Computed values

chromium difluoride (P2₁/c), (100) plane strained biaxially by +1.2% / PBE+D3(BJ) / calculated band gap: 0.74 eV
pyrite-type HAlO₂, +0.8% uniaxial deformation along [001] / HSE06@PBE / calculated smallest direct gap: 7.330 eV
cadmium(II) fluoride (Pnma), at the lattice parameters of CaF₂ / PBE0@PBE / calculated band gap: 5.56 eV; vs experimental value: unstrained CdF2 (Fm-3m): band gap = 7.8 eV (an indirect gap, at an unstated temperature)
TaNb₂Ru₉ (P4/mmm), -2.4% uniaxial deformation along [110] / PBE / volume: 14.6 Å³ per atom
ordered Ta₁.₅Nb₁.₅CN₂ (Cm), 5 GPa / r²SCAN / calculated band gap: 0.00 eV
NiFe₇N₂ (P4/mmm) / SevenNet-l3i5 (machine-learned potential) / volume: 10.2 Å³ per atom
LaSc₆AlN₈ (Pmm2) / MACE-MPA-0 (machine-learned potential) / lowest optical phonon at the zone centre (negative if imaginary): -225.9 cm⁻¹
GeSSe (P3m1) / PET-MAD-S 1.6+D3(BJ) (machine-learned potential) / shear modulus (Hill average): 19.76 GPa / Young's modulus (Hill average): 50.80 GPa / elastic constant C11: 129.5 GPa / elastic constant C12: 55.81 GPa / elastic constant C13: 12.11 GPa / elastic constant C33: 33.05 GPa
TiPdZn₂ (P4/mmm), (100) plane strained biaxially by +0.8% / MACE-MPA-0 (machine-learned potential) / energy relative to the unstrained cell: 0.275 meV/atom / mean in-plane stress, positive in tension: 0.386 GPa
HgSc₂S₄ (I4̄), 2 GPa / PBEsol / lattice constant a: 5.448 Å / lattice constant c: 11.23 Å / density: 4.173 g/cm³ / mean distance to the nearest neighbour: 2.433 Å / mean distance from the Sc site to its 4 nearest neighbours: 2.418 Å
Mn5Co3 (I4/mmm) / MACE-MPA-0 (machine-learned potential) / volume: 10.8 Å³ per atom
ordered Ge₀.₅Si₀.₅O₂ (P312) / r²SCAN / lattice constant a: 5.078 Å / lattice constant c: 8.888 Å / density: 2.756 g/cm³ / mean distance to the nearest neighbour: 1.640 Å